DFT results

Task: estimate the PBE+D3(BJ) result for NiPS3 (C2/m) (remark: not the ground state).
Answer: density of states within about 0.2 eV of the Fermi level 0.272 states/eV per atom, spin polarisation near the Fermi level -1.57 % and largest spin moment on one atom 1.221 μB
Measurements on NiPS3 (C2/m) find an ordered moment of 1.05 μB (monoclinic layered honeycomb, for Ni, quoted from earlier experiment).

Task: estimate the DFT-r2SCAN result for a neutral H interstitial in Pb2HfTiO6 (I4mm) (30-atom cell, from the pure elements) (remark: doubtful: it includes the strain energy of another functional's geometry).
Answer: formation energy 1.34 eV

Q: What does DFT-PBEsol give for a Fe_Au center in fcc gold (1 out of 27)?
A: The spin polarisation near the Fermi level is -31.32 %, the net spin moment of the cell is 2.531 μB and the largest spin moment on one atom is 2.972 μB.

Task: estimate the DFT-PBE result for the (100) surface of NbP2 (C2/m) (11.6 Å film).
Answer: work function 3.65 eV

Task: estimate the rev-vdW-DF2 result for a sheet of CdPb3O4 (P4mm) (1 layer).
Answer: computed band gap 1.38 eV

Task: estimate the DFT-PBE result for NbTiO4 (I-4m2).
Answer: largest spin moment on one atom 0.462 μB

Task: estimate the r2SCAN+rVV10 result for NiPtAg6Cu8 (Pm) (remark: doubtful: it includes the strain energy of another functional's geometry).
Answer: energy of mixing from PtAg3Cu4 and NiAg3Cu4 in the R3m structure -8.808 meV/atom

Q: What does PBE+D4 give for the (101) surface of Na2Au (I4/mcm) (8.8 Å film)?
A: The work function is 2.80 eV.

Task: estimate the r2SCAN+SOC result for TiAg2BaS4 (I222) (remark: doubtful: it includes the strain energy of another functional's geometry).
Answer: formation energy -1.29 eV/atom

Task: estimate the PET-MAD-S 1.6 (machine-learned potential) result for Ag2Pt3 (C2/m).
Answer: volume 16.1 Å³/atom

Q: What does DFT-r2SCAN give for a Ga_Sn center in SnSiGe2 (P-4m2) (doped with 25% gallium)?
A: The lattice constant a is 4.056 Å, the lattice constant c is 5.851 Å, the mean distance from the doped site to its 4 nearest neighbours is 2.465 Å and the change in volume per atom is -2.758 %.

Task: estimate the BLYP result for the NbBiLi2O6(11-20) surface (R-3) (film thickness 5.3 Å).
Answer: ionization potential 6.48 eV